First-principles data

delafossite AgInO2; r2SCAN meta-GGA; V/N: 14.8 Å³/atom; vs measured: volume 14.63 Å³/atom (diffraction)
FeMnNi (I4mm), with the lattice vectors of FePdNi; MACE-MPA-0 (machine-learned potential) (remark: without LO-TO splitting); top zone-centre optical mode: 189 cm-1
MoAlSi (Fdd2), on the lattice of TaAlSi; r2SCAN meta-GGA; total EPC strength λ: 0.452; electron MFP at 300 K: 3.806 nm
Ge4S2SeTe (Cm); r2SCAN meta-GGA (remark: doubtful: it relaxed to a cell whose proportions differ from the given one's by over 8%); enthalpy of formation: -0.13 eV per atom
RhTaO4 (I4_1md); PET-MAD-S 1.6 (machine-learned potential); V/N: 11.2 Å³/atom
ScTa2Ga4 (I4/mmm); SCAN+rVV10; enthalpy of formation: -0.47 eV per atom
Cd2HgS2Te (Imm2); PET-OMAD-S (machine-learned potential); enthalpy of formation: -0.40 eV per atom
CdInAsS (R3m), uniaxially strained by -0.75% along [0001]; r2SCAN meta-GGA; strain energy E_s: 0.441 meV atom⁻¹; tension-positive uniaxial stress: -0.619 GPa
RbNa2CuO2 (I4/mmm); DFT (PBEsol); enthalpy of formation: -1.10 eV per atom
ScInZnSe3 (Cmcm); r2SCAN meta-GGA; average high-frequency dielectric constant: 8.811; polarization-averaged long-wavelength refractive index: 2.968
Sc2InGaN4 (P3m1), +1.6% uniaxial strain along [0001], other dimensions held; HSE06 hybrid DFT; calculated minimum direct band gap: 2.377 eV
AlYGaSn (Pmmm); MACE-MPA-0 (machine-learned potential); enthalpy of formation: -0.45 eV per atom